DFT results

tetragonal MgSr$_2$Al$_7$ in P$\bar{4}$m2, tetragonal
functional: GGA-PBEsol
atomic volume: 22 Å^3/atom

SnGe2Sb2Te6 in R3m, at 4 GPa
functional: rVV10
atomic volume: 30 Å^3/atom

trigonal Cu$_3$CdZn$_2$Te$_6$ in P3m1, trigonal
functional: GGA-PBEsol
atomic volume: 27 Å^3/atom

rhombohedral Hg$_5$Se$_4$Te in R3m, rhombohedral
functional: r²SCAN
atomic volume: 31 Å^3/atom

monoclinic Be$_2$Zn$_2$TeSe$_3$ in Pm, monoclinic
functional: GGA-PBEsol
atomic volume: 21 Å^3/atom

trigonal MgAs$_2$O$_6$ in P$\bar{3}$1m, trigonal, ε_[11$\bar{2}$0] = -0.8%, uniaxial
functional: r²SCAN
atomic volume: 10 Å^3/atom

In2Ga2AsSb2P in Pm
functional: MS2
atomic volume: 28 Å^3/atom

monoclinic Ca$_2$HfVSb$_4$ in P2/m, monoclinic
functional: HSE
atomic volume: 27 Å^3/atom

Cd5ZnS4Se2 in Pmm2
functional: GGA-PBEsol
atomic volume: 25 Å^3/atom

cubic W$_2$GeSi in Fm$\bar{3}$m, cubic
functional: MS2
atomic volume: 14 Å^3/atom

tetragonal La$_3$Y$_3$Au$_4$Zn$_2$ in I4/mmm, tetragonal
functional: HSE
atomic volume: 25 Å^3/atom

Ti6MoW3Al2 in I4mm
functional: BEEF-vdW
atomic volume: 16 Å^3/atom

tetragonal Pd$_2$Si in P4/nmm, tetragonal
functional: r2SCAN+SOC
atomic volume: 15 Å^3/atom
expt.: Pd2Si (P-62m): volume 13.94 Å³/atom (diffraction)

hexagonal Cs$_2$AgAuTe$_2$ in P$\bar{6}$m2, hexagonal, ε_[0001] = +0.5%, uniaxial
functional: r²SCAN
atomic volume: 37 Å^3/atom

tetragonal Zn$_2$GeTe$_4$ in I$\bar{4}$, tetragonal
functional: GGA-PBEsol
atomic volume: 29 Å^3/atom

tetragonal AgAlGeS$_4$ in I$\bar{4}$, tetragonal
functional: r²SCAN
atomic volume: 23 Å^3/atom

trigonal KLiPdCl$_6$ in P312, trigonal, ε$_{biax}$ = -1.6% in the (11$\bar{2}$0) plane
functional: mBEEF
atomic volume: 26 Å^3/atom

trigonal SrCa$_2$F$_6$ in P$\bar{3}$1m, trigonal
functional: vdW-DF3-opt2
atomic volume: 17 Å^3/atom

OsOBr2 in Immm
functional: rVV10
atomic volume: 21 Å^3/atom

CaCu2SiAs in I4mm
functional: r²SCAN
atomic volume: 17 Å^3/atom

cinnabar (HgS) in P3$_2$21, trigonal
functional: rVV10
atomic volume: 25 Å^3/atom
expt.: volume 23.55 Å³/atom (diffraction)

Hf2TiNbN4 in P2/m
functional: HSE03
atomic volume: 11 Å^3/atom

cubic FrKTiCl$_6$ in F$\bar{4}$3m, cubic
functional: HSE
atomic volume: 31 Å^3/atom

hexagonal YCu$_2$Zn$_3$ in P6/mmm, hexagonal
functional: SOGGA
atomic volume: 15 Å^3/atom